First-principles data

[PBEsol] LaTiO3 [P3m1]: volume = 12.8 Å³ per atom [expt.: LaTiO3 (Pm-3m): volume = 12.05 Å³/atom (diffraction)]
[HSE06+D3(BJ)] monoclinic NbPtS₂Se₂ [Pm], external pressure of 4 GPa: calculated band gap = 0.00 eV
[r2SCAN] orthorhombic Sb₄N₆Se [Pnnm]: bulk modulus = 33 GPa
[r2SCAN] orthorhombic La₄PtSe₃ [Cmmm]: density of states within about 0.2 eV of the Fermi level = 0.676 states/eV per atom
[v2-sregTM] orthorhombic Ta₆CrOsRu₄ [Immm]: calculated band gap = 0.00 eV
[PBEsol] trigonal CaYAg₂Sn₂ [P3̄m1]: formation energy = -0.59 eV per atom
[PBEsol] tetragonal La₄Pd₅In [P4/mmm]: lowest optical phonon at the zone centre (negative if imaginary) = 23.63 cm⁻¹
[PET-OMat-S (machine-learned potential)] monoclinic RbVCl₆ [C2/m] (remark: doubtful: it relaxed to a cell whose proportions differ from the given one's by over 8%; without LO-TO splitting): highest zone-center phonon frequency = 342 cm⁻¹